Simulation summary

4H-PbI2 | hybrid DFT (HSE06) | calculated minimum direct band gap 2.92 eV; vs measured: PbI2 (P63mc): optical gap 2.55 eV (nanostructure, 4 nm, 4 K, exciton photoluminescence peak wavelength)
RbY(SeO3)Cl2 (space group P-1) | hybrid DFT (HSE06) | calculated minimum direct band gap 6.03 eV
CaBe2N2 (space group Fddd) | DFT-PBE | calculated minimum direct band gap 2.55 eV
NaCuPdBr6 (space group R3) | hybrid DFT (HSE06) | calculated minimum direct band gap 0.95 eV
YbIrH7 (space group P-4) | r2SCAN+D4 | calculated minimum direct band gap 0.20 eV
CaCuN (space group I4/mmm) | hybrid DFT (HSE06) | calculated minimum direct band gap 1.57 eV
GeHCl3 (space group Pnma) | r2SCAN+D4 | calculated minimum direct band gap 5.41 eV
NaCaNi2F7 (space group Imma) | r2SCAN+U | calculated minimum direct band gap 4.86 eV
Rb4CdAs2 (space group R-3m) | hybrid DFT (HSE06) | calculated minimum direct band gap 1.30 eV
Cs2TiF6 (space group Fm-3m) | hybrid DFT (HSE06) | calculated minimum direct band gap 7.43 eV | volumetric mass density 3.66 g/cm³ | decomposition energy (negative if stable) -44 meV atom⁻¹; vs measured: Cs2TiF6 (P-3m1): density 4.1 g/cm³
RbRa2Br5 (space group I4/mcm) | hybrid DFT (HSE06) | calculated minimum direct band gap 5.20 eV
CsBe4P3 (space group P4/mmm) | hybrid DFT (HSE06) | calculated minimum direct band gap 1.55 eV
Cd2MnI6 (space group P-31m) | r2SCAN+rVV10 | calculated minimum direct band gap 2.44 eV
Li4MnO4F (space group I-4) | hybrid DFT (HSE06) | calculated minimum direct band gap 3.68 eV
BaHgGeS4 (space group Ama2) | DFT-PBE | calculated minimum direct band gap 2.02 eV
CaB4O7 (space group Pnma) | DFT (r2SCAN) | calculated minimum direct band gap 7.17 eV
CrNbVO6 (space group P4_2nm) | r2SCAN+U | calculated minimum direct band gap 1.02 eV
CoCrO(AsO4) (space group C2/c) | r2SCAN+U | calculated minimum direct band gap 2.54 eV
NaLuO2 (space group P4/mmm) | hybrid DFT (HSE06) | calculated minimum direct band gap 2.91 eV
Tm(OH)3 (space group Pna2_1) | optB86b-vdW (remark: 4f levels left out) | calculated minimum direct band gap 4.81 eV
Bi2Th5S13 (space group R-3m) | hybrid DFT (HSE06) | calculated minimum direct band gap 1.53 eV
Ba2PbTeO6 (space group R-3) | hybrid DFT (HSE06) | calculated minimum direct band gap 4.01 eV
LiSClO3 (space group P1) | hybrid DFT (HSE06) | calculated minimum direct band gap 6.51 eV
Pb2Cl3F (space group Fmm2) | hybrid DFT (HSE06) | calculated minimum direct band gap 4.37 eV | volumetric mass density 5.38 g/cm³
KGaGeS4 (space group Ama2) | hybrid DFT (HSE06) | calculated minimum direct band gap 3.69 eV
Rb3MnFeSe4 (space group Cmm2) | hybrid DFT (HSE06) | calculated minimum direct band gap 2.20 eV
NaF (space group P6_3/mmc) | hybrid DFT (HSE06) | calculated minimum direct band gap 8.36 eV | volumetric mass density 2.78 g/cm³; vs measured: NaF (Fm-3m): band gap 11.5 eV (approximate value); NaF (rock salt, Fm-3m): density 2.804 g/cm³ (X-ray density)
Li3CoFe3O8 (space group P1) | r2SCAN+U | calculated minimum direct band gap 1.15 eV
Cs2NaSbF6 (space group Fm-3m) | hybrid DFT (HSE06) | calculated minimum direct band gap 5.68 eV
SrCaSb (space group I4/mmm) | DFT (r2SCAN) | calculated minimum direct band gap 0.39 eV
NaSbSe2 (space group C2/c) | hybrid DFT (HSE06) | calculated minimum direct band gap 0.90 eV; vs measured: NaSbSe2 (Fm-3m): band gap 1.3 eV (298 K, approximate)
MgAl2Te4 (space group I-42m) | HSEsol | calculated minimum direct band gap 2.28 eV | volumetric mass density 4.45 g/cm³ | decomposition energy (negative if stable) 17 meV atom⁻¹